First-principles data

HSE06 predicts that a neutral silicon vacancy in Ge2Si (P31m) (36-atom simulation cell) (remark: doubtful) has a net spin magnetic moment per cell of 2 μB.

HSE06+D3(BJ) gives Ta2CSeS (P2/m) a cell volume per atom of 15.6 Å^3/atom.

OFR2 gives tin incorporated on the arsenic sublattice in PdAsO4 (I4_1md) (1 in every 6 substituted) (remark: doubtful: it includes the strain energy of another functional's geometry) a substitution energy E_sub of -1.87 eV.

HISS gives a Np2Rh2In(100) slab (P4/mbm) (d_slab = 3.7 Å) a density of states within about 0.2 eV of the Fermi energy of 0.375 states/eV per atom and a spin polarization near the Fermi level of -2.77 %.

PBEsol predicts that half-Heusler ErNiSb (F-43m) has a lattice parameter a of 6.251 Å. In experiments on ErNiSb (F-43m), a = 6.267 Å (polycrystal, powder X-ray diffraction).

BEEF-vdW predicts that a Pb3SnSe4(100) slab (I4/mmm) (d_slab = 15.2 Å) has an E_vac − E_CBM of 3.92 eV.

PBEsol+DMFT predicts that VPd2Ag (Cmmm) has a computed VBM–CBM gap of 0.00 eV.

r2SCAN+rVV10 gives a MgCoAs(110) slab (Pnma) (d_slab = 5.0 Å) a magnetization M of 0.46 Bohr magnetons per atom.